crystal & symmetry & system & method & remark & result & experiment \\
\hline
cubic LiNiGa2 & Fm-3m & - & PBEsol & - & density of states within about 0.2 eV of the Fermi level 0.242 states/eV per atom; mean Fermi velocity 9.755 10⁵ m/s; shear modulus (Hill average) 53.92 GPa; Young's modulus (Hill average) 138.2 GPa; elastic constant C11 137.9 GPa; elastic constant C12 89.10 GPa & - \\
tetragonal NiCuAl2 & P4/mmm & - & PBE & without LO-TO splitting & highest zone-center phonon frequency 343 cm⁻¹ & - \\
tetragonal ordered Zr0.5Ti0.5O2 & P-4m2 & P = 5 GPa & PET-OMAD-S+D3(BJ) (machine-learned potential) & - & volume 9.9 Å³ per atom & - \\
TaSbO5 & I4mm & at 12 GPa & PBEsol & - & change in volume -9.076 % & - \\
orthorhombic Ge2SnTiO6 & Pmm2 & - & PBE & - & lowest optical phonon at the zone centre (negative if imaginary) -138.5 cm⁻¹ & - \\
Ga3Al3As5Sb & P3m1 & - & optB88-vdW & - & theoretical band gap 0.00 eV & - \\
YSb3Te6 & - & isolated sheet, keeping the BiSb3Te6 lattice & PBEsol & - & mean distance to the nearest neighbour 2.968 Å; height between the outermost atoms 7.357 Å; mean distance from the Y site to its 6 nearest neighbours 3.058 Å & - \\
orthorhombic Cu2ZnSnS4 & Pmn21 & - & PBEsol & - & formation energy -0.48 eV per atom & Cu2ZnSnS4 (I-4): formation enthalpy -467.6 kJ/mol \\